Simulation summary

Calculations on AlN with DFT-PBEsol (remark: without LO-TO splitting) yield an ω_max(Γ) of 715 cm^-1. When AlN (F-43m) is measured, the highest zone-centre phonon is 646 cm⁻¹ (film, infrared spectroscopic ellipsometry). With DFT-PBEsol, we obtain for B1 SrSe a ρ of 4.632 g cm⁻³, a mean NN distance of 3.102 Å, a unit-cell parameter a of 6.205 Å and an average of the 6 shortest interatomic distances from the Sr site of 3.102 Å. In the lab, SrSe (Fm-3m) shows a density of 4.54 g/cm³ and a = 6.246 Å (rock salt).